Calculations on triclinic Mg2B2O5 with HSE yield a calculated energy gap of 7.18 eV. With HSE, we obtain for α-PbSnF4 in P4/nmm a calculated energy gap of 4.41 eV. Measurements on PbSnF4 (fluorite, Fm-3m) find a band gap of 3.5 eV (quenched to room temperature). Calculations on LiVF3 in Fddd with HSE yield a calculated energy gap of 4.22 eV. With r2SCAN+U, we obtain for rhombohedral MnRuF6 in #148 a calculated energy gap of 0.57 eV. With r²SCAN, we obtain for Li3BiO4 in C2/m a calculated energy gap of 1.84 eV. Calculations on rhombohedral KSnI3 in #148 with HSE yield a calculated energy gap of 3.32 eV. Calculations on Tl4GeS4 in Cc with HSE yield a calculated energy gap of 2.44 eV. In the lab, Tl4GeS4 (phase not stated) shows a band gap of 2.1 eV. With GGA-PBE, we obtain for TaNiGa in F-43m a calculated energy gap of 0.31 eV. Calculations on orthorhombic CuBe2AlSe4 in #17 with HSE yield a calculated energy gap of 2.79 eV. Calculations on orthorhombic K2NiSb2 in #63 with HSE yield a calculated energy gap of 0.00 eV. With r2SCAN+U, we obtain for CdFeF4 in P2/c a calculated energy gap of 1.53 eV. Calculations on trigonal ordered Hf0.5Zr0.5Re2 in #164 with r²SCAN yield a calculated energy gap of 0.00 eV. Calculations on orthorhombic Cu2SiS3 in #44 with r²SCAN yield a calculated energy gap of 0.42 eV. Measurements on Cu2SiS3 (Cc) find a band gap of 2.56 eV (powder). With GGA-PBE, we obtain for rhombohedral Cs4Rb3GdO5 in #146 a calculated energy gap of 0.86 eV. With r2SCAN+U, we obtain for monoclinic Li3FeAl2O6 in #12 a calculated energy gap of 2.78 eV. Calculations on rhombohedral Mn2GeRuO6 in #148 with r2SCAN+U yield a calculated energy gap of 0.00 eV. Calculations on monoclinic CuCo(TeO3)2 in #14 with r²SCAN yield a calculated energy gap of 0.83 eV. With GGA-PBE, we obtain for orthorhombic LaIrS3 in #62 a calculated energy gap of 0.67 eV. Calculations on PtGeSe in Pca21 with HSE yield a calculated energy gap of 0.86 eV. Calculations on monoclinic LiYSiO4 in #9 with HSE yield a calculated energy gap of 7.02 eV. Calculations on Sc2Pt2Ga in Immm with r²SCAN yield a calculated energy gap of 0.00 eV. Calculations on orthorhombic Ca2PbS3 in #71 with r²SCAN yield a calculated energy gap of 2.52 eV. Calculations on YbIBr in P3m1 with HSE yield a calculated energy gap of 3.16 eV. With GGA-PBE, we obtain for rhombohedral Ti5Sb2S3 in #166 a calculated energy gap of 0.00 eV.